Simulation summary

With DFT-r2SCAN, we obtain for Sr2NbO4 in I4/mmm a largest local moment of 0.30 μB, a μ_0M_s of 0.00 T, an unsigned degree of spin polarisation at E$_{F}$ of 0.0 % and an energy by which FM order is favored over the best competing order of -5 meV per magnetic atom.
With r2SCANh, we obtain for perovskite rubidium manganese fluoride in Pm-3m, cubic a largest local moment of 4.25 μB, a μ_0M_s of 0.00 T and an energy by which FM order is favored over the best competing order of -36 meV per magnetic atom.
With DFT-r2SCAN, we obtain for U2AsN2 in I4/mmm a largest local moment of 1.33 μB, a μ_0M_s of 0.40 T, an unsigned degree of spin polarisation at E$_{F}$ of 100 % and an energy by which FM order is favored over the best competing order of 43.9 meV per magnetic atom. Experiment gives U2AsN2 (P-3m1) an ordered moment of 1.6 μB (for U, 4 K, neutron diffraction).
Calculations on the lanthanum silver iron oxide LaAg$_{3}$Fe$_{4}$O$_{12}$ in Im-3, cubic with DFT-r2SCAN yield a largest local moment of 3.76 μB, a μ_0M_s of 0.00 T and an energy by which FM order is favored over the best competing order of -52.4 meV per magnetic atom.
Calculations on full-Heusler Co$_{2}$MnSi with DFT-PBE yield a largest local moment of 2.89 μB, a μ_0M_s of 1.31 T, an unsigned degree of spin polarisation at E$_{F}$ of 100 % and an energy by which FM order is favored over the best competing order of 135 meV per magnetic atom. Measurements on it find an ordered moment of 3.6 μB (L21, for Mn) and a saturation magnetisation of 1.256 T (L21).
Calculations on Rb3VF5 in P4/mmm with r2SCAN+U yield a largest local moment of 2.26 μB, a μ_0M_s of 0.00 T and an energy by which FM order is favored over the best competing order of -25 meV per magnetic atom.
With DFT-PBE, we obtain for the manganese cobalt antimonide MnCoSb$_{2}$ in P-3m1, trigonal a largest local moment of 3.35 μB, a μ_0M_s of 0.63 T, an unsigned degree of spin polarisation at E$_{F}$ of 46 % and an energy by which FM order is favored over the best competing order of 13 meV per magnetic atom.
With DFT-r2SCAN, we obtain for Na3UF8 in I4/mmm (remark: the magnetic order is undecided) a largest local moment of 0.86 μB, a μ_0M_s of 0.07 T and an energy by which FM order is favored over the best competing order of 0.0 meV per magnetic atom.
With DFT-r2SCAN, we obtain for the calcium lanthanum cobalt carbide CaLa$_{3}$Co$_{3}$C$_{3}$ in Amm2, orthorhombic a largest local moment of 1.21 μB, a μ_0M_s of 0.00 T, an unsigned degree of spin polarisation at E$_{F}$ of 0.0 % and an energy by which FM order is favored over the best competing order of -112 meV per magnetic atom.
With DFT-r2SCAN, we obtain for rhombohedral ferric sulfate a largest local moment of 3.98 μB, a μ_0M_s of 0.00 T and an energy by which FM order is favored over the best competing order of -29 meV per magnetic atom. Measurements on Fe2(SO4)3 (monoclinic, P21/c) find an ordered moment of 4.52 μB (for Fe, neutron diffraction).
Calculations on UPt2B in P6222 with DFT-r2SCAN yield a largest local moment of 2.41 μB, a μ_0M_s of 0.00 T, an unsigned degree of spin polarisation at E$_{F}$ of 0.0 % and an energy by which FM order is favored over the best competing order of -6 meV per magnetic atom.
With DFT-r2SCAN, we obtain for SmCu2O4 in C2/c (remark: 4f moments left out) a largest local moment of 0.56 μB, a μ_0M_s of 0.00 T and an energy by which FM order is favored over the best competing order of -2 meV per magnetic atom.
With DFT-PBE, we obtain for CeBC$_{8}$ in C2/m, monoclinic a largest local moment of 0.65 μB, a μ_0M_s of 0.00 T, an unsigned degree of spin polarisation at E$_{F}$ of 0.0 % and an energy by which FM order is favored over the best competing order of -11 meV per magnetic atom.
With DFT-r2SCAN, we obtain for pyrite-type manganese ditelluride a largest local moment of 4.40 μB, a μ_0M_s of 0.00 T, an unsigned degree of spin polarisation at E$_{F}$ of 0.0 % and an energy by which FM order is favored over the best competing order of -97 meV per magnetic atom. Experimentally, it has an ordered moment of 5 μB (pyrite, for Mn).
With DFT-r2SCAN, we obtain for Cs2MgVF6 in Fm-3m a largest local moment of 2.33 μB, a μ_0M_s of 0.23 T and an energy by which FM order is favored over the best competing order of 0.0 meV per magnetic atom.
Calculations on Eu(OH)Cl in P63mc with DFT-PBE yield a largest local moment of 6.69 μB, a μ_0M_s of 1.10 T and an energy by which FM order is favored over the best competing order of 1 meV per magnetic atom.
With DFT-r2SCAN, we obtain for lithium manganese(III) oxide in P2$_{1}$/c, monoclinic a largest local moment of 3.21 μB, a μ_0M_s of 0.00 T and an energy by which FM order is favored over the best competing order of -45 meV per magnetic atom. In the lab, LiMnO2 (Pmmn) shows an ordered moment of 3.69 μB (for Mn, 11 K, neutron powder diffraction).
With r2SCAN+U, we obtain for Mg$_{4}$Mn$_{5}$(AsO$_{4}$)$_{6}$ in I-4, tetragonal a largest local moment of 4.30 μB, a μ_0M_s of 0.00 T and an energy by which FM order is favored over the best competing order of -3 meV per magnetic atom.
With DFT-r2SCAN, we obtain for the niobium vanadium oxide NbV$_{2}$O$_{7}$ in R-3m, rhombohedral a largest local moment of 0.30 μB, a μ_0M_s of 0.06 T, an unsigned degree of spin polarisation at E$_{F}$ of 95 % and an energy by which FM order is favored over the best competing order of 8 meV per magnetic atom.
With DFT-PBE, we obtain for the nickel iron sulfide NiFeS$_{15}$ in P1, triclinic a largest local moment of 0.98 μB, a μ_0M_s of 0.04 T and an energy by which FM order is favored over the best competing order of 0.0 meV per magnetic atom.
Calculations on CsFeSiO$_{4}$ in P6$_{3}$, hexagonal with r2SCAN+U yield a largest local moment of 3.82 μB, a μ_0M_s of 0.00 T and an energy by which FM order is favored over the best competing order of -11 meV per magnetic atom.
With DFT-r2SCAN, we obtain for the manganese iron selenide MnFe$_{2}$Se$_{4}$ in I222, orthorhombic a largest local moment of 4.08 μB, a μ_0M_s of 0.00 T and an energy by which FM order is favored over the best competing order of -318 meV per magnetic atom.
Calculations on the silver strontium fluoride AgSrF$_{4}$ in I4/mcm, tetragonal with DFT-r2SCAN yield a largest local moment of 0.58 μB, a μ_0M_s of 0.00 T and an energy by which FM order is favored over the best competing order of -3 meV per magnetic atom.
With DFT-r2SCAN, we obtain for D03 Fe$_{3}$Ga a largest local moment of 2.71 μB, a μ_0M_s of 1.84 T, an unsigned degree of spin polarisation at E$_{F}$ of 72 % and an energy by which FM order is favored over the best competing order of 113 meV per magnetic atom. Measurements on it find an ordered moment of 2.18 μB (for Fe, 298 K, site D).
With r2SCAN+U, we obtain for chromium tetrafluoride in Cc, monoclinic a largest local moment of 1.59 μB, a μ_0M_s of 0.00 T and an energy by which FM order is favored over the best competing order of -1 meV per magnetic atom.
Calculations on Ti$_{6}$Sb$_{2}$N in P-3m1, trigonal with DFT-r2SCAN (remark: the magnetic order is undecided) yield a largest local moment of 0.03 μB, a μ_0M_s of 0.03 T, an unsigned degree of spin polarisation at E$_{F}$ of 6 % and an energy by which FM order is favored over the best competing order of 0.1 meV per magnetic atom.
With r2SCAN+U+rVV10, we obtain for the barium yttrium nickel oxide BaY$_{2}$NiO$_{5}$ in Immm, orthorhombic a largest local moment of 1.60 μB, a μ_0M_s of 0.00 T and an energy by which FM order is favored over the best competing order of -59 meV per magnetic atom.
Calculations on the iron scandium oxide FeScO$_{3}$ in R3m, rhombohedral with r2SCAN+U yield a largest local moment of 3.80 μB, a μ_0M_s of 0.00 T and an energy by which FM order is favored over the best competing order of -210 meV per magnetic atom. Experimentally, FeScO3 (R3c) has an ordered moment of 3.71 μB (for Fe, roughly, at 5 K).
With PBE+U, we obtain for NiMnO(AsO$_{4}$) in C2/c, monoclinic a largest local moment of 3.50 μB, a μ_0M_s of 0.00 T and an energy by which FM order is favored over the best competing order of -5 meV per magnetic atom.
With DFT-r2SCAN, we obtain for the magnesium iron indium sulfide MgFeInS$_{4}$ in P3m1, trigonal a largest local moment of 3.49 μB, a μ_0M_s of 0.00 T and an energy by which FM order is favored over the best competing order of -297 meV per magnetic atom.
Calculations on Li$_{2}$Mn$_{3}$B$_{2}$O$_{7}$ in Cc, monoclinic with DFT-r2SCAN yield a largest local moment of 3.91 μB and an energy by which FM order is favored over the best competing order of -180 meV per magnetic atom.
With DFT-r2SCAN, we obtain for KLaTc2O6 in R32 a largest local moment of 1.45 μB, a μ_0M_s of 0.00 T and an energy by which FM order is favored over the best competing order of -365 meV per magnetic atom.